Calculated properties

| formula | symmetry | case | method | remark | result | experiment |
|---|---|---|---|---|---|---|
| cubic hafnium dioxide | - | at 16 GPa | GGA-PBEsol | doubtful | average volume per atom 10 Å^3/atom | HfO2 (Fm-3m) at ambient pressure: volume 11.15 Å³/atom (diffraction) |
| Na2Zn3Te4 | P-43m | - | PET-OMAD-S (machine-learned potential) | - | formation enthalpy -0.4 eV/atom | - |
| RuCoNi2Si8 | Cmmm | +1.5% biaxial strain in the (001) plane | PET-OMat-S (machine-learned potential) | - | average volume per atom 14 Å^3/atom | - |
| TaTiSi2 | #25 | - | GGA-PBE | - | average volume per atom 15 Å^3/atom | - |
| MoWSe3Te | #156 | - | HSE | - | calculated bandgap 1.1 eV | - |
| VNa2Ge3O9 | #176 | - | PBE+U | - | maximum local spin moment 1.010 μ_B | - |
| Sn4Ge9Si3 | #156 | [0001] axis strained by +3%, remaining dimensions unchanged | PET-OMAD-S (machine-learned potential) | - | energy relative to the unstrained structure 8.017 meV atom⁻¹; uniaxial stress σ (positive in tension) 3.344 GPa | - |
| Si3Ge2Sn | #156 | +1% biaxial strain in (0001), no Poisson relaxation | r²SCAN | - | mean distance to the closest neighbouring atom 2.420 angstrom; shortest center-to-vertex distance in the Si coordination polyhedron 2.345 angstrom; longest Si bond length in the first coordination shell 2.539 angstrom | - |
| HfWS5 | I4mm | at 3 GPa | WC | - | average volume per atom 32 Å^3/atom | - |
| Pt8SiGe3 | #187 | - | GGA-PBE | - | calculated bandgap 0.0 eV | - |
| ZrTaC | R3m | - | SevenNet-0 (machine-learned potential) | without LO-TO splitting | highest-frequency Γ mode without LO–TO splitting 564 1/cm | - |
| Fe4NiMgO8 | #160 | under biaxial strain of -1.6% in the (0001) plane | GGA-PBEsol | not the ground state; doubtful: a reported test of magnetic order or of stability may not show what is said of it | net magnetic moment μ 0.7 μB per atom | Fe4NiMgO8 (alloy, Fd-3m): saturation moment per atom 0.2132 μB (nanostructure, 5 K, SQUID saturation magnetization) |